Computed values

Q: What does PET-OMat-S (machine-learned potential) give for trigonal BiRu3Hf3As2 (P3, No. 143)?
A: The volume per atom is 17.8 A^3/atom.

Task: estimate the GGA-PBEsol result for monoclinic ordered In0.75Al0.125Ga0.125N (Cm, No. 8).
Answer: average nearest-neighbor distance around Al (CN = 6) 2.157 Å and average nearest-neighbor distance around Ga (CN = 6) 2.193 Å

Q: What does GGA-PBE give for the (10-10) surface of Ti (P6/mmm) (6.6 Å film)?
A: The density of electronic states g(E) within roughly 0.2 eV on either side of the Fermi level is 1.820 states/eV per atom.

Q: What does GGA-PBE give for the (100) facet of monoclinic WNbSi4 (C2/m, No. 12) (16.1 Å thick)?
A: The density of electronic states g(E) within roughly 0.2 eV on either side of the Fermi level is 0.464 states/eV per atom.

Task: estimate the PET-MAD-S 1.6 (machine-learned potential) result for Li4La4SiGe5 (Cm).
Answer: transverse acoustic velocity v_T in polycrystalline form 2.695 km/s and Debye temperature from elastic wave velocities 318.5 K

Task: estimate the GGA-PBE result for vanadium at the Ti position (site 3 of 3) in monoclinic ordered Zr0.25Ti0.75Si (Pm, No. 6) (dopant: V, 16.7%).
Answer: density of electronic states g(E) within roughly 0.4 eV on either side of the Fermi level 0.465 states/eV per atom

Q: What does RPBE+D3 give for the (11-20) facet of trigonal Zn3SeTe2 (P3m1, No. 156) (4.3 Å thick)?
A: The IP is 5.42 eV.

Task: estimate the GGA-PBEsol result for a neutral P monovacancy in monoclinic NiLiP2O7 (C2, No. 5) (33-atom supercell).
Answer: density of electronic states g(E) within roughly 0.4 eV on either side of the Fermi level 0.226 states/eV per atom, spin polarisation of the electronic states near the Fermi level -7.43 %, total spin magnetic moment of the cell 3.133 μB and max. atomic spin moment m_s 1.084 μB

Q: What does PET-OMat-S+D3(BJ) (machine-learned potential) give for a sheet of 1T-SnSe2 (P-3m1) (2 layers)?
A: The cleavage energy is 0.39 J/m².

Task: estimate the GGA-PBEsol result for a neutral Al monovacancy (site 4 of 5) in monoclinic Al5GaSb6 (Pm, No. 6) (24-atom host supercell, chemical potentials taken from the elemental phases) (remark: doubtful).
Answer: formation energy 2.29 eV

Task: estimate the LDA result for the (11-20) facet of hexagonal ordered Ta0.5Nb0.5C (P-6m2, No. 187) (11.0 Å thick).
Answer: ⟨d_NN⟩ 2.075 Å, vertical distance between the film's topmost and bottommost nuclei 9.637 Å and shortest nearest-neighbor distance 2.006 Å

Task: estimate the r²SCAN+D3(BJ) result for the (11-20) facet of trigonal In3P2As (P3m1, No. 156) (8.5 Å thick).
Answer: IP 5.35 eV

Q: What does rigid-ion Morse (force field) give for trigonal titania (TiO2) (P3221, No. 154)?
A: The volume per atom is 19.2 A^3/atom.
Experimentally, TiO2 (P42/mnm) has a volume of 10.40 Å³/atom (diffraction).

Task: estimate the GGA-PBEsol result for the (11-20) facet of rhombohedral ordered CuIn0.5Al0.5O2 (R-3m, No. 166) (6.1 Å thick).
Answer: ⟨d_NN⟩ 1.859 Å, vertical distance between the film's topmost and bottommost nuclei 5.003 Å and shortest nearest-neighbor distance 1.801 Å

Q: What does revTPSS give for orthorhombic ZrGeHf4O12 (I222, No. 23) (remark: doubtful)?
A: The hole effective mass m_h* harmonically averaged over directions is 2.763 m₀.

Task: estimate the GGA-PBEsol result for Cd at the In position (11-fold site) in orthorhombic In4Ag3 (Amm2, No. 38) (dopant: Cd, 12.5%) (remark: doubtful).
Answer: density of electronic states g(E) within roughly 0.4 eV on either side of the Fermi level 0.317 states/eV per atom

Q: What does LDA give for a neutral N monovacancy in rhombohedral zirconium nitride chloride (ZrNCl) (R-3m, No. 166) (24-atom supercell) (remark: doubtful)?
A: The total spin magnetic moment of the cell is 0.000 μB and the max. atomic spin moment m_s is 0.000 μB.

Task: estimate the r²SCAN result for BaZrO3 (I4/mcm).
Answer: volume per atom 14.9 A^3/atom
When BaZrO3 (Pm-3m) is measured, the volume is 14.73 Å³/atom (diffraction).

Q: What does GGA-PBE give for trigonal ordered SnSi1.5Ge0.5C2 (P3m1, No. 156)?
A: The lowest ω_opt(Γ) (< 0 if imaginary) is 69.00 cm-1.

Q: What does PET-OMat-S (machine-learned potential) give for Cu3Au-type InNi3?
A: The volume per atom is 13.0 A^3/atom.

Task: estimate the GGA-PBE result for Zn substituting for Co in B2 CoFe (Pm-3m) (1 in 16).
Answer: lattice parameter a 2.847 Å, doped-site bond distance d_avg, averaged over the 8 nearest neighbours 2.510 Å and per-atom volume change ΔV/V_0 0.546 %

Q: What does GGA-PBE give for rhombohedral ordered AlP0.75As0.25 (R3m, No. 160)?
A: The volume per atom is 21.5 A^3/atom.

Q: What does GGA-PBEsol give for orthorhombic Sn2Ni2CuAg3 (Amm2, No. 38)?
A: The lattice parameter a is 4.430 Å, the b lattice parameter is 5.822 Å and the lattice constant c is 9.654 Å.

Q: What does GGA-PBEsol give for the (100) facet of monoclinic MgLi4 (C2/m, No. 12) (20.5 Å thick)?
A: The ⟨d_NN⟩ is 2.874 Å, the vertical distance between the film's topmost and bottommost nuclei is 19.05 Å and the shortest nearest-neighbor distance is 2.788 Å.

Task: estimate the PBE0@PBE result for a sheet of WMoSe4 (Pmma) (4 layers).
Answer: electron affinity χ 3.37 eV

Q: What does r²SCAN give for tetragonal V3B2 (P4/mbm, No. 127)?
A: The lattice parameter a is 5.706 Å and the lattice constant c is 3.010 Å.
In the lab, it shows a = 5.745, c = 3.032 Å (D5a, tetragonal).

Task: estimate the GGA-PBE result for a freestanding sheet of tetragonal stannous oxide (number of layers: 3).
Answer: calculated smallest direct gap 1.962 eV
Experimentally, bulk SnO (P4/nmm) has a smallest direct gap of 2.27 eV.

Task: estimate the r²SCAN result for Sn2SiGeO8 (Immm).
Answer: bulk modulus B_0 243 GPa

Q: What does r²SCAN give for O at the C position in hexagonal TaZr2C (P63/mmc, No. 194) (dopant: O, 12.5%)?
A: The density of electronic states g(E) within roughly 0.4 eV on either side of the Fermi level is 0.766 states/eV per atom.

Q: What does GGA-PBE give for N at the C position (next to 3 Si and 1 V) in trigonal VTa2Si3C6 (P3m1, No. 156) (dopant: N, 4.17%)?
A: The density of electronic states g(E) within roughly 0.4 eV on either side of the Fermi level is 0.404 states/eV per atom, the spin polarisation of the electronic states near the Fermi level is 10.66 % and the max. atomic spin moment m_s is 0.583 μB.

Q: What does GGA-PBE give for O at the N position in tetragonal Zr2N (P42/mnm, No. 136) (sublattice concentration 1/8) (remark: doubtful: it includes the strain energy of another functional's geometry)?
A: The ΔE_sub is -1.47 eV.

Task: estimate the revPBE result for Nb at the Ti position (site 2 of 2) in monoclinic ordered Hf0.25Zr0.25Ti0.5O2 (P2, No. 3) (sublattice concentration 1/4) (remark: doubtful: it includes the strain energy of another functional's geometry).
Answer: ΔE_sub 2.01 eV